First-principles data

CdAlZn$_4$Ti$_6$ (C2/m) was studied in optPBE-vdW (remark: doubtful), where its V/N equals 16.3 Å^3/atom.
Within MS0, GaZn$_2$PtBa (I4mm) is found to have a V/N of 21.3 Å^3/atom.
Within MS-PBEl, Sn$_3$Ag$_2$Sr (P6/mmm) is found to have a V/N of 26.4 Å^3/atom.
Mg$_3$BaTe$_4$ (Pm-3m) was studied in DFT (r2SCAN), where its V/N equals 32.0 Å^3/atom.
Within DFT (r2SCAN), AuPd$_2$Hf (I4/mmm) is found to have a V/N of 16.5 Å^3/atom.
Ga3AlPAs3 (R3m) was studied in TM, where its V/N equals 21.9 Å^3/atom.
Within vdW-DF2, FeB-type titanium monosilicide is found to have a V/N of 15.7 Å^3/atom.
Within PET-OMat-S (machine-learned potential), RuNbSi (P-6m2) ((10-10) in-plane biaxial strain of +3%) is found to have a V/N of 15.5 Å^3/atom.
Within DFT (PBEsol), AlGa$_5$N$_4$As$_2$ (P3m1) is found to have a V/N of 14.5 Å^3/atom.
Within DFT (r2SCAN), cubic vanadium carbide is found to have a V/N of 8.9 Å^3/atom. Measurements on VC (Fm-3m) find a volume of 9.14 Å³/atom (diffraction).
Cr$_2$LaSi$_2$C (P4/mmm) (uniaxial strain ∥ [001]: +1%) was studied in DFT (PBEsol), where its V/N equals 14.2 Å^3/atom.
Within GFN1-xTB (tight binding), Ga$_5$BN$_6$ (P3m1) is found to have a V/N of 11.5 Å^3/atom.